Ca2AlNbO6 in P21/c, neutral O interstitial, 40-atom cell by RS-DDH -> theoretical largest energy gap near the Fermi level 5.616 eV, theoretical HOMO-LUMO energy gap ΔE_HL 5.616 eV
LuLi2Ag3 in P-3m1 by PBEsol -> bulk modulus B_0 59 GPa
monazite-type LaAsO4 in P21/c, P substituting for As, 1 in 4 by HSE06 -> lattice parameter along the a axis 6.712 angstrom, lattice constant b 7.203 angstrom, c-axis lattice parameter 8.393 angstrom, average distance from the impurity site to the 4 nearest atoms 1.544 angstrom, change in average atomic volume -1.806 %
Ga3As2Sb in P-4m2, neutral As-on-Sb antisite, 24-atom cell, from the pure elements by PBEsol -> defect formation energy -0.46 eV
CoPdNi2 in P4/mmm, (110) surface, 3.6 Å film by HSE06 (remark: doubtful: the run may have ended in a false, metastable or unconverged electronic or spin state) -> net spin moment 1.14 μB/atom
LaNiO3 in R-3c, point defect Pb_{Ni}, substituted fraction x = 1/8 by r2SCAN -> lattice parameter along the a axis 5.516 angstrom, c-axis lattice parameter 13.26 angstrom, average distance from the impurity site to the 6 nearest atoms 2.118 angstrom, change in average atomic volume 4.679 %
Sc3Ag4Ge2 in P31m, point defect N_{i}×, 27 atoms per supercell by r2SCAN -> displacement d_max of the most displaced host atom 0.208 angstrom
Ca3Pd2Au in P4/mmm by r²SCAN+SOC (remark: doubtful: it includes the strain energy of another functional's geometry) -> ΔE_f -0.72 eV/atom
La2Zr2O7 in Fd-3m, S substituting for O (next to 4 La), 1 in 28 by r2SCAN -> lattice parameter along the a axis 10.96 angstrom, average distance from the impurity site to the 4 nearest atoms 2.616 angstrom, change in average atomic volume 4.276 %
In3AlAs2Sb2 in Cm, point defect Sn_{Sb} (site 3 of 4), substituted fraction x = 1/8 by HSE06 -> substitution energy E_sub 1.17 eV
Pd2Zn3Al2 in C2/m, (100) face, film thickness 8.7 Å by PET-OMat-S (machine-learned potential) -> surface formation energy 1.21 J/m²
TiPd2 in I4/mmm, point defect In_{Pd}, substituted fraction x = 1/18 by r²SCAN-L (remark: doubtful: it includes the strain energy of another functional's geometry) -> substitution energy E_sub -0.08 eV
Y2RuNi3Ga4 in P-4m2, point defect Al_{Ga} (site 2 of 3), substituted fraction x = 1/16 by SevenNet-l3i5 (machine-learned potential) -> substitution energy E_sub -0.19 eV
CsClF2 in C2/m, (010) face, film thickness 12.1 Å by HSE06 -> electron affinity χ 1.73 eV
In5N3P2 in R3m by optPBE-vdW (remark: doubtful: it includes the strain energy of another functional's geometry) -> ΔE_f 0.08 eV/atom
Cd5ZnSe3Te3 in P3m1, point defect Va_{Te}× (site 1 of 3), supercell size: 36 atoms, reference: pure elements by HSE06 -> defect formation energy 2.62 eV
CaHf4S8 in R-3m, point defect Va_{S}× (3-fold site), 26 atoms per supercell by PBEsol -> density of electronic states g(E) within roughly 0.4 eV on either side of the Fermi level 0.435 states/eV per atom
hexagonal WSi2, point defect Ge_{Si}, substituted fraction x = 1/18 by MS0 (remark: doubtful: it includes the strain energy of another functional's geometry) -> substitution energy E_sub 0.37 eV
MnBr2 in P63mc, nanosheet, 1 monolayer by PBEsol+DMFT -> theoretical energy band gap 4.95 eV; vs experiment: MnBr2 (P-3m1): band gap = 5.1 eV (film, 2 layers, 1.7 K, scanning tunnelling spectroscopy)
Ti2V2W3 in R-3m, (10-11) face, film thickness 3.7 Å by r2SCAN -> average nearest-neighbour interatomic distance 2.453 angstrom, slab thickness between the outermost nuclei 3.030 angstrom, closest atom–atom distance 2.353 angstrom
Sr3ScFe2O9 in P-3m1, La substituting for Sr (site 2 of 2), 1 in 9 by GAM -> density of electronic states g(E) within roughly 0.4 eV on either side of the Fermi level 0.211 states/eV per atom, spin polarization P close to the Fermi level 29.43 %, net spin magnetization integrated over the cell 22 μ_B, largest local spin magnetic moment μ_spin 3.183 μ_B
Co5Cu in P-6m2, (11-20) surface, 7.4 Å film by PBEsol -> surface formation energy 2.79 J/m²
Y2CuS in P21/m by TM -> theoretical energy band gap 0.00 eV
orthorhombic perovskite ZnGeO3, point defect P_{Zn}, substituted fraction x = 1/8 by r2SCAN -> lattice parameter along the a axis 5.187 angstrom, lattice constant b 7.360 angstrom, c-axis lattice parameter 5.021 angstrom, average distance from the impurity site to the 4 nearest atoms 1.938 angstrom, change in average atomic volume 3.389 %